DFT results

rSCAN run on LiBO2 (I-42d), (110) surface, 6.0 Å film finished: E_vac − E_VBM = 6.8 eV
HSE06@PBE run on CdMoO6Te (P-421m), nanosheet, 2-layer finished: E_vac − E_VBM = 8.9 eV
DFT-r2SCAN run on GaAlNAs (P3m1), (11-20) surface, 5.4 Å film finished: E_vac − E_VBM = 5.3 eV
DFT-PBEsol run on cadmium telluride (CdTe), (110)-oriented surface, t_film = 11.6 Å finished: E_vac − E_VBM = 5.2 eV [expt.: ionisation energy = 5.78 eV ((110) face)]
revPBE+D3(BJ) run on (11-20) CLaLuO surface (R3m), t_film = 5.3 Å finished: E_vac − E_VBM = 2.3 eV
DFT-PBE run on S6Sn2Zr, nanosheet finished: E_vac − E_VBM = 6.7 eV
DFT-HSE06 run on (11-20) ordered Mg0.2Cd0.2Zn0.6Se surface (R3m), t_film = 8.2 Å finished: E_vac − E_VBM = 6.5 eV
revPBE run on (11-20) ordered Ge0.75Si0.25 surface (P3m1), 8.0 Å slab, dangling bonds saturated with H finished: E_vac − E_VBM = 4.7 eV
DFT (LDA) run on ordered Hf0.5Zr0.5S2 (P2/m), nanosheet, number of layers: 1 finished: E_vac − E_VBM = 6.5 eV
rev-vdW-DF2 run on orthorhombic germanium selenide, nanosheet, number of layers: 1 finished: E_vac − E_VBM = 4.7 eV [expt.: GeSe (orthorhombic (GeS-type, Pnma)): ionisation energy = 5.47 eV (photoemission)]
DFT-PBE run on tin disulfide (SnS2) (I-42d), (110)-oriented surface, t_film = 6.5 Å finished: E_vac − E_VBM = 6.6 eV [expt.: SnS2 (P-3m1): ionisation energy = 6.44 eV (single crystal, 300 K, slight surface contamination, possible band bending, XPS)]
DFT-HSE06 run on (11-20) ordered GaAs0.5Sb0.5 surface (P3m1), t_film = 10.6 Å finished: E_vac − E_VBM = 5.1 eV